compound & space group & case & theory & result & observed \\
\hline
TlAu3S2 & P-3m1, no. 164 & - & HSE06 hybrid DFT & calculated minimum vertical gap between the valence and conduction bands 2.31 eV; density ρ 8.46 g cm⁻³; energy above the convex hull of competing phases 50 meV/atom & - \\
WOsB4 & Pmmn & - & r2SCAN meta-GGA & average volume per atom 9.2 Å³ per atom & - \\
Fe2VGe & Fm-3m, no. 225 & - & r2SCAN meta-GGA & density ρ 8.22 g cm⁻³; energy above the convex hull of competing phases 62 meV/atom; cohesion energy 4.61 eV per atom; density of states at the Fermi energy 0.34 per eV per atom & - \\
K2BaI4 & Fd-3m, no. 227 & - & r2SCAN meta-GGA & heat of formation -1.77 eV per atom & - \\
K2CuHgI5 & Fmm2, no. 42 & - & DFT (PBEsol) & calculated minimum vertical gap between the valence and conduction bands 0.81 eV & - \\
LaAg3F12 & Im-3, no. 204 & - & r2SCAN meta-GGA & heat of formation -2.00 eV per atom & - \\
WSi2N4 & P6_3/mmc, no. 194 & - & DFT (PBE) & heat of formation -0.90 eV per atom & - \\
příbramite (CuSbSe2) & Pnma & - & HSE06 hybrid DFT & calculated minimum vertical gap between the valence and conduction bands 1.30 eV & - \\
KIr4B4 & I4/m, no. 87 & - & r2SCAN meta-GGA & heat of formation -0.21 eV per atom & - \\
Ba2CoRuO6 & P-3m1, no. 164 & - & r2SCAN+U & largest local moment 1.50 μ_B; saturation magnetization 0.00 T; E(lowest non-FM order) − E(FM) -10 meV per magnetic atom & - \\
CaMn2B2 & I4/mmm & - & r2SCAN meta-GGA & largest local moment 2.12 μ_B; saturation magnetization 0.67 T; magnitude of the spin polarisation P at the Fermi energy 15 %; E(lowest non-FM order) − E(FM) 5.9 meV per magnetic atom & - \\
Eu3BO6 & Cmc2_1, no. 36 & - & r2SCAN meta-GGA & calculated minimum vertical gap between the valence and conduction bands 0.34 eV & - \\
CuMn2InTe4 & I-42m, no. 121 & double counting: following, kelvin: 600 & PBEsol+DMFT at 600 K, paramagnetic & energy gap from paramagnetic DMFT 0.9 eV; largest long-lived local moment of the paramagnet along a single axis from dynamical mean-field theory 4.8 μ_B; maximum instantaneous local moment along a single axis (DMFT) 4.79 μ_B & - \\
RbMnH3 & P6_3/mmc, no. 194 & - & r2SCAN meta-GGA & largest local moment 3.54 μ_B; saturation magnetization 0.00 T; E(lowest non-FM order) − E(FM) -32 meV per magnetic atom & - \\
NaHg2 & P6/mmm, no. 191 & - & DFT (PBE) & density ρ 9.09 g cm⁻³; energy above the convex hull of competing phases -26 meV/atom; cohesion energy 0.73 eV per atom; density of states at the Fermi energy 0.34 per eV per atom & density = 9.96 g/cm³ (modified AlB2 type, X-ray density from lattice parameters) \\
MnO & Pmmn, no. 59 & - & r2SCAN+U & heat of formation -1.92 eV per atom & MnO (Fm-3m): formation enthalpy = -385.2 kJ/mol (powder, tabulated thermochemical value) \\